How well do first-principles methods describe MnN (I4/mmm)?

Lattice constant a: calculated: GGA-PBEsol 2.903 Å | experiment: 2.994 Å (synchrotron powder X-ray diffraction)
Lattice constant c: calculated: GGA-PBEsol 4.039 Å | experiment: 4.175 Å (synchrotron powder X-ray diffraction)